Simulation summary

GGA-PBE predicts that orthorhombic Ge15C (Amm2) has a lattice constant a of 3.986 Å, a lattice constant b of 15.85 Å, a lattice constant c of 11.23 Å, a density of 5.157 g/cm³ and a mean distance to the nearest neighbour of 2.367 Å. GGA-PBEsol predicts that trigonal GaAlAsSb (P3m1) has a lattice constant a of 4.159 Å, a lattice constant c of 6.865 Å, a density of 4.738 g/cm³ and a mean distance to the nearest neighbour of 2.510 Å. r²SCAN gives rhombohedral PbCdSeTe (R3m) (+0.8% strain applied along the [0001] axis) a lattice constant a of 4.315 Å, a lattice constant c of 21.38 Å, a density of 7.603 g/cm³, a mean distance to the nearest neighbour of 2.987 Å, a shortest distance from Se to its first shell of neighbours of 2.885 Å and a longest distance from Se to its first shell of neighbours of 3.119 Å. GGA-PBE gives LiZnC12 (P6/mmm) (+0.8% biaxial strain in the (11-20) plane) a lattice constant a of 4.321 Å, a lattice constant c of 11.88 Å, a density of 1.880 g/cm³, a mean distance to the nearest neighbour of 1.704 Å, a shortest distance from C to its first shell of neighbours of 1.433 Å and a longest distance from C to its first shell of neighbours of 1.439 Å. GGA-PBEsol predicts that monoclinic Ga4AlPAs4 (Cm) (ε_biax = +1.5% in the (001) plane) has a lattice constant a of 13.37 Å, a lattice constant b of 4.033 Å, a lattice constant c of 9.722 Å, a density of 4.682 g/cm³, a mean distance to the nearest neighbour of 2.427 Å and a shortest distance from Al to its first shell of neighbours of 2.459 Å. Experimentally, InGaZnO4 (R-3m) has a density of 6.1 g/cm³ (single crystal, epitaxial film, X-ray reflectivity). GGA-PBEsol gives InGaZnO4 (R3m) (+2% biaxial strain in the (0001) plane) a lattice constant a of 3.381 Å, a lattice constant c of 25.25 Å, a density of 6.257 g/cm³, a mean distance to the nearest neighbour of 1.988 Å, a shortest distance from O to its first shell of neighbours of 1.931 Å and a longest distance from O to its first shell of neighbours of 2.214 Å. GGA-PBE gives a two-dimensional structure of BaPbSn2F8 a lattice constant a of 4.382 Å, a lattice constant b of 7.736 Å, a mean distance to the nearest neighbour of 2.242 Å, a height between the outermost atoms of 6.556 Å, a shortest distance from Sn to its first shell of neighbours of 2.047 Å and a longest distance from Sn to its first shell of neighbours of 2.279 Å. GGA-PBEsol predicts that Ga2AlN3 (P3m1) (+2% biaxial strain in the (11-20) plane) has a lattice constant a of 3.197 Å, a lattice constant c of 15.68 Å, a density of 5.069 g/cm³, a mean distance to the nearest neighbour of 1.935 Å, a shortest distance from Ga to its first shell of neighbours of 1.946 Å and a longest distance from Ga to its first shell of neighbours of 1.988 Å. PBE+D3(BJ) gives hexagonal NbW2MoS8 (P-6m2) a lattice constant a of 3.187 Å, a lattice constant c of 24.04 Å, a density of 6.385 g/cm³ and a mean distance to the nearest neighbour of 2.419 Å. GGA-PBEsol predicts that SnSi2Ge3 (P3m1) (+2.4% uniaxial strain along [1-100]) has a lattice constant a of 4.120 Å, a lattice constant c of 9.948 Å, a density of 4.530 g/cm³, a mean distance to the nearest neighbour of 2.458 Å, a shortest distance from Ge to its first shell of neighbours of 2.393 Å and a longest distance from Ge to its first shell of neighbours of 2.572 Å. In experiments on CsO (Immm) at ambient pressure, the density is 4.74 g/cm³ (powder, X-ray density). In experiments on CsO (Immm), a = 4.322, b = 6.43, c = 7.517 Å (diffraction, on the paper's own axes). GGA-PBE predicts that orthorhombic CsO (Immm) (pressurized to 1 GPa) has a lattice constant a of 4.335 Å, a lattice constant b of 6.460 Å, a lattice constant c of 7.551 Å, a density of 4.677 g/cm³, a mean distance to the nearest neighbour of 2.235 Å and a shortest distance from Cs to another atom of 2.956 Å. When unstrained SiO2 (low quartz (α quartz), P3121) is measured, a = 4.913, c = 5.405 Å. When unstrained SiO2 (α-quartz, P3121) is measured, the density is 2.7 g/cm³. GGA-PBE predicts that alpha-quartz SiO2 (ε_biax = +1% in the (0001) plane) has a lattice constant a of 5.080 Å, a lattice constant c of 5.506 Å, a density of 2.433 g/cm³, a mean distance to the nearest neighbour of 1.626 Å, a shortest distance from Si to its first shell of neighbours of 1.626 Å and a longest distance from Si to its first shell of neighbours of 1.628 Å. GGA-PBEsol gives tetragonal Sr2HfRuO6 (I4/m) (ε_biax = +2% in the (001) plane) a lattice constant a of 5.735 Å, a lattice constant c of 7.974 Å, a density of 6.974 g/cm³, a mean distance to the nearest neighbour of 2.123 Å, a shortest distance from Hf to its first shell of neighbours of 2.035 Å and a longest distance from Hf to its first shell of neighbours of 2.087 Å. PBE+U predicts that monoclinic In2FeNiO6 (C2/c) has a lattice constant a of 9.500 Å, a lattice constant b of 5.410 Å, a lattice constant c of 9.660 Å and a β of the conventional cell of 114.4 °. GGA-PBE gives tetragonal Ti7Cu3Al4 (P4mm) (ε_biax = -1% in the (001) plane) a lattice constant a of 2.788 Å, a lattice constant c of 27.55 Å, a density of 4.914 g/cm³, a mean distance to the nearest neighbour of 2.747 Å, a shortest distance from Al to its first shell of neighbours of 2.788 Å and a longest distance from Al to its first shell of neighbours of 2.868 Å. As measured, Cs2NaLaCl6 (elpasolite, Fm-3m) has a density of 3.26 g/cm³ (single crystal, Ce-doped). r²SCAN gives tetragonal Cs2NaLaCl6 (P4/mmm) (pressurized to 8 GPa) a lattice constant a of 7.178 Å, a lattice constant c of 5.249 Å, a density of 3.932 g/cm³, a mean distance to the nearest neighbour of 2.732 Å, a shortest distance from Cs to its first shell of neighbours of 3.589 Å and a longest distance from Cs to its first shell of neighbours of 3.652 Å.